compound & symmetry & case & theory & remark & result & observed \\
\hline
TiRh2Al3 & P4/mmm & - & PET-OMat-S (machine-learned potential) & - & volume 14.5 Å³/atom & - \\
K2NiF4-type Ba$_{2}$O$_{4}$Zr & - & - & r2SCAN & - & ρ$_{calc}$ 6.018 g/cm³; average nearest-neighbour interatomic distance 2.257 Å; lattice parameter a 4.196 Å; unit-cell edge length c 13.47 Å; average distance from the Zr site to its 6 nearest neighbors 2.105 Å & a = 4.205, c = 13.587 Å (diffraction) \\
La$_{2}$PdIrAl$_{4}$ intermetallic & Amm2, no. 38 & - & PBEsol & - & Debye temperature from elastic wave velocities 250.7 K & - \\
Ta$_{6}$CuSn intermetallic & Pm$\bar{3}$, no. 200 & - & SevenNet-0 (machine-learned potential) & - & compression modulus 202 GPa & - \\
magnesium zinc oxide (Mg$_{2}$ZnO$_{3}$) & I4/mmm, no. 139 & ε_[110] = -2.4%, uniaxial & HLE17 & - & computed lowest direct bandgap 4.214 eV & - \\
rubidium silver telluride (RbAgTe) & P6$_{3}$/mmc, no. 194 & - & PBEsol & - & electron band mass 0.06 m0 & - \\
CaLaZn intermetallic & I4mm, no. 107 & - & r2SCAN+SOC & - & volume 30.6 Å³/atom & - \\
Cl$_{4}$Co$_{4}$OS$_{3}$ & P3m1, no. 156 & - & r2SCAN+rVV10 & doubtful & reciprocal of the direction-averaged inverse hole effective mass 3.205 m0 & - \\
As$_{2}$F$_{2}$O$_{6}$Ti & P$\bar{3}$m1, no. 164 & - & rVV10 & - & E$_{f}$ -1.93 eV atom⁻¹ & - \\
hafnium zirconium oxide (Hf$_{2}$Zr$_{2}$O) & P$\bar{3}$m1, no. 164 & - & HSE12s & doubtful: the cell is unstable against strain in DFT & compression modulus 133 GPa & - \\
Al3GaN4 & P63mc & - & PBEsol & - & max. Γ phonon freq. (computed cell) 727.2 1/cm; energy relative to the composition-weighted average of AlN and GaN in their P63mc forms 2.938 meV/atom & - \\
hexagonal cadmium(II) sulfide & - & ε_[1$\bar{1}$00] = -2.25%, uniaxial & optB86b-vdW & - & softest optical mode frequency at q = 0 (negative if unstable) 37.70 1/cm & - \\
Pb$_{4}$SeTe$_{5}$Zn$_{2}$ & P3m1, no. 156 & - & r2SCAN & doubtful: this method may have relaxed the cell to another structure than the given one & E$_{f}$ -0.42 eV atom⁻¹ & - \\
Mg$_{7}$Se$_{2}$Te$_{5}$ & R3m, no. 160 & [11$\bar{2}$0]–[0001] shear strain: +5.4% & HSE06 & - & average nearest-neighbour interatomic distance 2.693 Å; shortest Mg–X distance (X in the first shell) 2.577 Å; maximum first-shell Mg–neighbour separation r$_{max}$ 2.797 Å & - \\
gallium aluminum arsenide (Ga$_{2}$Al$_{3}$As$_{5}$) & Cm, no. 8 & ε_[100] = -2.4%, uniaxial & r2SCAN & - & computed E$_{gap}$ 1.57 eV & - \\
Ba2CdH6 & P-3m1 & - & SevenNet-0 (machine-learned potential) & - & volume 14.7 Å³/atom & - \\